Computed values

Within LDA, SnGe7Se8 (space group No. 8) is found to have a hole mass (harmonic mean over directions) of 0.403 m_e.

ZrTa (space group P4/mmm) was studied in LDA, where its computed band gap equals 0.0 eV.

Within r²SCAN, rock-salt BaS (space group Fm-3m) is found to have a computed band gap of 2.5 eV. Experiment gives it a band gap of 3.8 eV (rock salt, indirect).

Within GGA-PBE, Hf2SiN4 (space group Cc) is found to have a mean electron mass of 1.48 m_e.

CrTiN2 (space group P4/mmm) was studied in GGA-PBE, where its lattice constant a equals 2.977 Å, its lattice constant c equals 4.182 Å, its density equals 5.729 g/cm³, its mean distance to the nearest neighbour equals 2.091 Å, its shortest distance from Cr to its first shell of neighbours equals 2.091 Å and its longest distance from Cr to its first shell of neighbours equals 2.105 Å.

NbTaLi2O6 (space group No. 83) was studied in HSE06@PBE, where its computed smallest direct gap equals 4.229 eV.

Within GGA-PBE, CdTi2Si (space group No. 47) (shear strain of +3.6% between the [010] and [100] directions) is found to have a computed band gap of 0.0 eV.

NaGdTi2O6 (space group I-42m) was studied in SevenNet-0 (machine-learned potential) (remark: without LO-TO splitting), where its top optical phonon equals 783 cm-1.

Within PBEsol+D3, MgB2Br8 (space group No. 164) is found to have a volume of 29 Å³/atom.

Within GGA-PBEsol, Ca3CTe (space group Pm-3m) (-2.25% uniaxial strain along [001], other dimensions held) (remark: without LO-TO splitting) is found to have a top optical phonon of 411 cm-1.

Within GGA-PBE, CsCl-type MnNi is found to have a net moment of 2.2 μB/atom.

AuAgI2 (space group No. 156) was studied in PBE+D3(BJ), where its volume equals 30 Å³/atom.

TaMo (space group Pm-3m) (+5.4% shear strain between [001] and [110]) was studied in EAM (force field), where its lowest optical phonon at the zone centre (negative if imaginary) equals 157.0 cm⁻¹.

VNbHf2O8 (space group No. 35) was studied in GGA-PBE, where its net moment equals 0.2 μB/atom.

Within GGA-PBEsol, RuLaBa2O6 (space group No. 148) (at a pressure of 5 GPa) is found to have a largest spin moment on one atom of 1.871 μB. Experimentally, RuLaBa2O6 (P-1) at ambient pressure has an ordered moment of 1.96 μB (powder, for Ru, neutron diffraction).

Pb2SeTe (space group No. 99) (+1% axial strain along [001] at fixed cross-section) was studied in MACE-MPA-0 (machine-learned potential), where its lowest optical phonon at the zone centre (negative if imaginary) equals -41.22 cm⁻¹.

A 2D form of Bi5SbSeTe8 (in-plane strain: +2%, biaxial) was studied in revPBE+D3(BJ), where its ionization energy equals 5.3 eV.

Within r²SCAN, MnIrAl2 (space group P4/mmm) is found to have a computed band gap of 0.0 eV.

SiGe (space group No. 156) (ε_biax = +1.5% in the (0001) plane) was studied in GFN1-xTB (tight binding), where its lowest optical phonon at the zone centre (negative if imaginary) equals 58.39 cm⁻¹.

NiCoSi4 (space group R-3m) was studied in GGA-PBE, where its energy of formation equals -0.4 eV/atom.

Al2AgCo (space group No. 123) was studied in SevenNet-l3i5 (machine-learned potential), where its bulk modulus equals 129 GPa.

Pb8HgAu (space group No. 21) (ε_biax = -3% in the (010) plane) was studied in GGA-PBE, where its volume equals 30 Å³/atom.

stishovite (SiO2) (space group P42/mnm) (-3% uniaxial strain along [100]) was studied in r²SCAN, where its computed smallest direct gap equals 6.268 eV. Experimentally, unstrained SiO2 (P42/mnm) has an optical gap of 8.75 eV (single crystal, 290 K, optical absorption threshold).

Within PET-OMat-S (machine-learned potential), MoHf2C3 (space group P63mc) (+3% uniaxial strain along [11-20]) is found to have an energy relative to the unstrained cell of 3.335 meV/atom and a uniaxial stress, positive in tension of 2.284 GPa.